Computed values

Experiment gives unstrained SiC (2H, P63mc) a band gap of 3.2 eV. When 2H-SiC [P6_3mc] ((11-20)-plane biaxial strain: +1.6%) is calculated with GW (G0W0 from PBEsol), the calculated band gap is 3.00 eV.
We ran PBEsol on trigonal PdAgSn2 [P-3m1] (with the lattice vectors of PdNiSn2) and found that its ab-plane ρ × λ is 9.181 10⁻¹⁶ Ω m² and its ρλ along the c-axis is 12.37 10⁻¹⁶ Ω m².
Experimentally, HgF2 (Fm-3m) has a volume of 14.17 Å³/atom (diffraction). We ran SCAN on HgF2 [Fm-3m] and found that its volume per atom is 14.2 Å^3/atom.
We ran PBEsol on rhombohedral NaTlO2 [R-3m] and found that its hole effective mass (harmonic mean over directions) is 1.107 m_0.
When cubic ZrAg2Zn [Fm-3m] is calculated with LDA, the volume per atom is 16.6 Å^3/atom.
We ran PBEsol on Pt2Ga3 [P-3m1] and found that its single-crystal elastic constant C33 is 231.0 GPa, its single-crystal elastic constant C44 is 49.93 GPa, its ν_VRH is 0.366, its longitudinal sound velocity vl (polycrystalline) is 4.176 km/s, its S-wave velocity of the polycrystalline material is 1.918 km/s and its Debye characteristic temperature from elastic data is 253.9 K.
When L21 YAu2In is calculated with PBEsol, the DOS within ~0.2 eV of EF is 0.413 states/eV per atom, the average electron speed at the Fermi level is 8.357 10⁵ m/s, the Hill-averaged shear modulus GH is 26.53 GPa, the E_VRH is 73.50 GPa, the single-crystal elastic constant C11 is 126.0 GPa and the single-crystal elastic constant C12 is 96.71 GPa.
As measured, KI (Fm-3m) has a shear modulus of 5.96 GPa, a Young's modulus of 15.34 GPa (NaCl structure, polycrystal, 298 K, Voigt-Reuss-Hill average of single-crystal constants, from single-crystal elastic constants), a C11 of 26.16 GPa (fcc, single crystal, 300 K, isothermal, converted from adiabatic, ultrasonic), a C12 of 4.3 GPa (rocksalt), a C44 of 3.7 GPa (cubic, single crystal, 298 K) and a Poisson's ratio of 0.29 (isotropic average of measured elastic constants). We ran PBEsol on cubic KI [Fm-3m] and found that its Hill-averaged shear modulus GH is 6.08 GPa, its E_VRH is 15.65 GPa, its single-crystal elastic constant C11 is 29.62 GPa, its single-crystal elastic constant C12 is 3.46 GPa, its single-crystal elastic constant C44 is 3.44 GPa and its ν_VRH is 0.286.
We ran PBEsol on tetragonal Sr2H2BrCl [P4mm] and found that its S-wave velocity of the polycrystalline material is 2.367 km/s and its Debye characteristic temperature from elastic data is 288.8 K.
We ran PBEsol on rhombohedral B6P [R-3m] ((0001)-plane biaxial strain: -1.2%) and found that its volume per atom is 8.5 Å^3/atom.
We ran HSE06 on LuTlSe2 [R-3m] and found that its calculated smallest direct gap is 2.517 eV.
As measured, ZnTe (F-43m) has a band gap of 2.2 eV (sphalerite). When zincblende ZnTe is calculated with PBEsol, the calculated smallest direct gap is 1.236 eV.
When rhombohedral WVN [R3m] is calculated with r²SCAN, the phonon resistivity ρph perpendicular to c at room temperature is 43.21 μΩ·cm, the phonon-induced electrical resistivity in the c direction at room temperature is 44.11 μΩ·cm, the λe-ph is 0.724 and the 300 K electron mean free path is 2.790 nm.
We ran LDA on hexagonal Ni3O [P6_322] and found that its calculated band gap is 0.00 eV.
When ZB GaAs (biaxially strained by +2.4% in the (001) plane, cell otherwise fixed) is calculated with r²SCAN, the E(ε) − E(0) is 13.15 meV/atom and the half-trace of the in-plane stress tensor (compression negative) is 3.652 GPa.
We ran PBE on tetragonal Ag2InGaTe4 [I-4] and found that its formation energy is -0.25 eV atom⁻¹.